compound, symmetry, case, experiment, functional, remark, result
amorphous oxide of Ga and Zn in the atomic ratio 5:1, -, "Ga atom (bonded to 4 O; to 5 O without the defect; 2.30 Å from the defect) at an O vacancy (charge 0; the missing O was bonded to 3 Ga; nearest metals Ga at 1.6 Å, Ga at 1.6 Å, Ga at 2.3 Å, Ga at 3.3 Å and Ga at 3.7 Å)", -, HSE06 on r2SCAN geometries, such values missed their lab check; a learned potential made the glass, ⁷¹Ga quadrupolar coupling constant C_Q 26.0 MHz
GaN, -, "tungsten in an interstitial position, in the lowest-energy configuration along its migration path", -, HSE06, a rival form or path lies close; not checked against measurements, "relaxation volume in charge state +2 with the Fermi level at the valence band maximum 23.0 Å3; relaxation volume ΔV_rel of the +2 charge state, Fermi energy at the conduction band edge 35.2 Å3"
*SiH2Cl → *SiH2 + *Cl on Mo3Si(110) (Si-terminated), -, -, -, rev-vdW-DF2, -, "Si–Cl distance in the transition state, breaking bond 2.54 angstrom; TS imaginary mode frequency with a frozen slab (absolute value) 53 cm-1; net adsorbate charge at the transition state from Bader analysis -0.64 e; zero-point energy correction to the forward activation energy -0.02 eV"
reaction Si(CH3)(N(C(CH3)(NCH3))(CH3))* → SiN(C(CH3)(NCH3))(CH3)* + CH3* on Ru(0001), -, -, -, optB88-vdW//rev-vdW-DF2, not checked against measurements, ΔE of reaction with adsorbates at infinite separation 0.42 eV
amorphous InGaZnO_x (In/Ga/Zn molar ratio 5/1/6), -, "O atom (bonded to 3 In and 1 Ga; 2.72 Å from the defect) at an O vacancy (charge 0; the missing O was bonded to 2 In, 1 Ga and 1 Zn; nearest metals Ga at 1.6 Å, In at 1.8 Å, Zn at 2.3 Å, In at 2.7 Å and In at 3.5 Å)", -, r²SCAN, "such values missed their lab check; a learned potential made the glass; the sign means little, as η is near 1", ¹⁷O quadrupolar coupling constant C_Q -1.38 MHz; quadrupolar asymmetry 0.95
"(0001) surface of wurtzite CoO bearing 5.7 bridging OH groups per square nanometre, representing cobalt native oxide", -, "reaction Ru(EtCp)2 → C14H17Ru* + H* (by C-H scission; Ru(EtCp)2 = bis(ethylcyclopentadienyl)ruthenium) at a full inhibitor layer of acetic acid (bound by AcOH + OH* → C2H3O2* + H2O; 5.7 per nm²), at a gas pressure of 10 Pa, in a 1.40 nm² simulation cell", -, transition-state theory on optB88-vdW//r2SCAN+rVV10, "not checked against measurements; a higher saddle may lie on the way; the product can fall back, so it assumes a further step that takes 1 s; this method nearly closes the oxide's gap; with estimated vibrations", "lg(r_net / s⁻¹) per site, competing pathways excluded, T = 150 °C -33.6; lg(r_net / s⁻¹) per site, competing pathways excluded, T = 250 °C -29.9; lg(r_net / s⁻¹) per site, competing pathways excluded, T = 350 °C -27.4"
Mo(C2H4)Br3* dissociation into MoBr3* and C2H4* on Mo(110), -, -, -, rev-vdW-DF2, "this method missed its lab check; a lower path, on which other bonds change too, may exist; a reactant or product has no intact minimum; further bonds break past the saddle", activation energy from the adsorbed reactant 0.86 eV
homogeneous gas reaction in which ReCl5 and Si2H6 swap ligands to yield ReHCl4 and SiH3SiH2Cl, -, -, -, ωB97M-V//ωB97X-D3(BJ), not checked against measurements; strong spin-orbit coupling is left out, transition-state enthalpy relative to the separated reactants at 298 K for the triplet pathway 37.5 kJ/mol
Si(111) with every top Si atom bearing a single H, -, "etch step (*Si)GeH2Cl → *SiCl + GeH2(g) (GeH2 leaving), 1.15 nm² supercell", -, HSE06-D3(BJ)//r2SCAN+rVV10, r2SCAN+rVV10 missed its lab check on desorption, E_rxn to the isolated products 2.07 eV
melt-quenched amorphous InGaZnO4 (quench rate 270 K/ps), -, "O atom (neighbours Zn at 1.86 Å (which has 3 O), Ga at 1.88 Å (3 O), Zn at 1.93 Å (4 O); 2.49 Å from the defect) at an O vacancy (charge +1; the missing O was bonded to 1 Ga and 2 Zn; nearest metals Ga at 1.6 Å, Zn at 2.0 Å, Zn at 2.4 Å, Ga at 2.7 Å and Ga at 2.7 Å)", -, LAK on r2SCAN geometries, a learned potential made the glass; this form is never the stable one in HSE06, N_s↑ − N_s↓ in the atom's PAW sphere 0.009 electrons; atomic p spin population (PAW sphere) 0.065 electrons
thallium-doped germanium (Fd-3m) with a substitutional dopant concentration of 3.4×10²⁰ cm⁻³ (0.781 at.%), -, "periodically doped with neutral impurities, r2SCAN cell parameters from before doping, excluding SOC, CB edge read at the L point", -, TASK on r2SCAN geometries, the same calculation in HSE06 missed its lab check, "blue shift of the absorption edge of the undoped host at the same hole concentration in jellium 0.454 eV; m*_opt (undoped host + jellium, same hole concentration) 0.250 mₑ; unscreened free-carrier plasma energy of the dopant-free host under p-type jellium doping to the same carrier concentration 1.37 eV"
"Cl_Se adjacent to V_Se in the same Se plane, free-standing 2H-WSe2 single layer", -, -, -, r2SCAN+rVV10, "a lower bound, as the guest's own compounds aren't counted; not checked against measurements", "formation energy of the neutral defect under W-rich conditions, with μ_Cl referenced to Cl2 gas 1.83 eV; formation energy of the neutral defect under Se-rich conditions, with μ_Cl referenced to Cl2 gas 3.45 eV"
HfO2 (polar orthorhombic Pca2₁) doped with Ca on 3.12% of the cation sublattice and charge-balanced by vacancies on 1.56% of O sites, -, "film orientation (001), biaxial strain -2%, one Hf31CaO63 SQS, switching path: uniform, via tetragonal", -, r2SCAN+rVV10, -, V‡ per cation site 32.33 Å3; calculated bandgap energy (at the transition state) 4.5 eV
NbAu2, P6/mmm, -, "a = 4.61, c = 2.72 Å (diffraction)", RPBE, the lattice has imaginary phonons at 295 K in one or more functionals, unit cell dimension a 4.7214 angstrom; lattice constant c 2.7819 angstrom
bare W(110) surface, -, "reaction Hf(NMe2)4 → Hf(NMe2)3* + NMe2* (Hf(NMe2)4 = tetrakis(dimethylamido)hafnium) at a full inhibitor layer of 1,3-diisopropylimidazol-2-ylidene (bound by IiPr → C9H15N2* + ½ H2; 1.3 per nm²), surface cell area 1.48 nm²", -, optB88-vdW//r2SCAN+rVV10, not checked against measurements, "reaction energy to the adsorbed products, relative to the separated reactants -0.98 eV"
aqueous cleavage of the Hf-O bond of Hf(OH)3-OTi(OH)3 (a cluster model of doped or mixed HfO2) by HF, -, "3 additional explicit water molecules, 1 M etchant, pathway in which the metal first binds the incoming group", -, ωB97M-V/C-PCM//B3LYP-D4, "this method missed its lab check; the change with temperature is unreliable; the metal has fewer neighbors than in many solids, so may react far more easily than its film; the metal may hold too few waters; ωB97M-V's barriers on metals are below measured ones; forms with a further bridge, which can be much lower, were left out", "log10 k (Eyring, per bond, k in s⁻¹, 80 °C, 1 M etchant) 0.0"